{"formula": "Ti2SbAsTe5", "sg": "P3m1", "xc": "optB88-vdW", "ΔHf [eV atom⁻¹]": -0.2}
{"formula": "LaSb₂FeO₆", "sg": "R3, no. 146", "xc": "PBE", "remark": "doubtful: it includes the strain energy of another functional's geometry", "ΔHf [eV atom⁻¹]": -1.5}
{"formula": "fluorite-type SrF₂", "xc": "PBE0", "calculated band gap [eV]": 9.8}
{"formula": "SnCs₂Br₃I₃", "sg": "Fmm2, no. 42", "case": "+2.4% biaxial strain in the (100) plane", "xc": "PET-MAD-S 1.6+D3(BJ) (machine-learned potential)", "cell volume per atom [Å³/atom]": 40}
{"formula": "WSeTe", "case": "nanosheet", "xc": "LAK", "ΔHf [eV atom⁻¹]": -0.2}
{"formula": "IrRuSi₄", "sg": "P4/mmm, no. 123", "xc": "PET-OMat-S (machine-learned potential)", "minimum optical phonon frequency ω_min at the Γ point (imaginary modes negative) [1/cm]": 110.5}
{"formula": "Ru₂GeSi", "sg": "P2₁, no. 4", "case": "+0.8% uniaxial strain along [010]", "xc": "PBE", "remark": "doubtful: the gap is so narrow that the bands may be crossed or inverted", "calculated lowest direct bandgap [eV]": 0.264, "measured": "unstrained RuSi0.5Ge0.5 (alloy, P213): band gap = 0.2 eV (electrical transport)"}
{"formula": "Ti₂ZrHfS₈", "sg": "P3m1, no. 156", "xc": "PET-MAD-S 1.6+D3(BJ) (machine-learned potential)", "K0 [GPa]": 41}
{"formula": "VNbO₅", "sg": "Cm, no. 8", "case": "+2.4% biaxial strain in the (010) plane, other dimensions held", "xc": "PBEsol", "calculated band gap [eV]": 1.8}
{"formula": "NbLiO₃", "sg": "C2/m, no. 12", "xc": "PW91", "E − E(R3̄c) [meV/atom]": 20.22}
{"formula": "ZnSnO₂", "sg": "C2/m, no. 12", "xc": "rev-vdW-DF2", "average electron effective mass [m_0]": 0.15}
{"formula": "MoNbS₂Se₂", "case": "nanosheet", "xc": "PBEsol", "mean density of states in a window of roughly ±0.2 eV centred on EF [states/eV per atom]": 0.680}
{"formula": "ZnNi₂LaSi", "sg": "I4mm, no. 107", "xc": "PET-OMat-S (machine-learned potential)", "elastic constant C11 [GPa]": 155.9, "elastic constant C12 [GPa]": 54.03, "elastic constant C13 [GPa]": 84.53, "elastic constant C33 [GPa]": 119.6, "elastic constant C44 [GPa]": -17.40}
{"formula": "EuRbBr₃", "sg": "Cmcm, no. 63", "xc": "PBE+U", "calculated Eg sampled on the k-grid (possibly larger than the full-zone gap, set to 0 when less than 0.1 eV) [eV]": 2.76}
{"formula": "CsCl-type InPd", "case": "-0.5% uniaxial strain along [001]", "xc": "PBEsol", "minimum optical phonon frequency ω_min at the Γ point (imaginary modes negative) [1/cm]": 144.6}
{"formula": "Co₃Ti", "sg": "I4/mmm, no. 139", "xc": "LDA", "net spin moment [Bohr magnetons per atom]": 0.7}